First-principles data

| Crystal | Space group | System | Method | Remark | Result | lab value |
|---|---|---|---|---|---|---|
| triclinic C₈H₁₂N₄ | P-1, triclinic | - | HSE06+D3 | - | calculated energy band gap 4.82 eV | - |
| tetragonal Sn₂MoNb₅ | P-4m2, tetragonal | (001) in-plane biaxial strain of -3% | r²SCAN | - | out-of-plane strain ε_⊥ for the (001) orientation 2.153 % | - |
| Ta2C | I4/mcm | - | r²SCAN | - | cell volume per atom 13.0 Å³/atom | Ta2C (P-3m1): volume = 13.77 Å³/atom (293 K, diffraction) |
| cubic RuNb₇ | Im-3m, cubic | ε_[001] = +1.5%, uniaxial | HISS | - | cell volume per atom 17.2 Å³/atom | - |
| monoclinic C₂H₆Ca | P2₁/c, monoclinic | - | r2SCAN+D3(BJ) | doubtful | harmonic average of the effective mass of holes over crystal directions 1.640 m_0 | - |
| orthorhombic CH₄P₂S | P2₁2₁2, orthorhombic | at 0.5 gigapascals | HSE12s | - | calculated energy band gap 2.03 eV | - |
| SC16 GaAs | Pa-3 | +2% uniaxial strain along [110] | HISS | - | calculated minimum direct band gap 0.246 eV; E_strain 3.709 meV per atom; uniaxial stress (+ tensile, − compressive) 2.781 GPa | unstrained GaAs (F-43m): band gap = 1.42 eV (300 K, bulk) |
| trigonal MoTa₂Si₂C₅ | P3m1, trigonal | ordered, space group P3m1, 36% unlike pairs | PET-OMAD-S (machine-learned potential) | - | cell volume per atom 12.3 Å³/atom | - |
| InAl7P2As6 | Pm | - | r²SCAN | - | harmonic average of the effective mass of holes over crystal directions 0.305 m_0 | - |
| α-SnSe | Pnma, orthorhombic | - | GAM | - | harmonic average of the effective mass of holes over crystal directions 0.314 m_0; median photon energy hν for optical transitions 2.812 eV | hole mass = 0.15 m_e (orthorhombic, distorted NaCl) |
| orthorhombic Zn₄IrMn | Immm, orthorhombic | - | GGA-PBEsol | not the ground state | cell volume per atom 13.4 Å³/atom | - |
| orthorhombic Ag₂Se | Cmcm, orthorhombic | constrained to the Ag₂S lattice | OFR2 | - | calculated minimum direct band gap 0.932 eV | unstrained Ag2Se (β, orthorhombic, P212121): band gap = 0.15 eV (bulk) |
| cubic InCuIrZr | F-43m, cubic | - | PET-OMat-S (machine-learned potential) | without LO-TO splitting | top zone-centre optical mode 179 1/cm | - |
| tetragonal Na₅PO₄Te | P4/nmm, tetragonal | - | MACE-MPA-0 (machine-learned potential) | - | cell volume per atom 19.3 Å³/atom | - |
| orthorhombic Ga₄GeSb₂Te | Fmm2, orthorhombic | ordered, space group Fmm2 | optB88-vdW | doubtful: it includes the strain energy of another functional's geometry | ΔH_f -0.15 eV per atom | - |
| Pt4Cd3Al | I4/mmm | - | HSEsol | - | bulk modulus 181 GPa | - |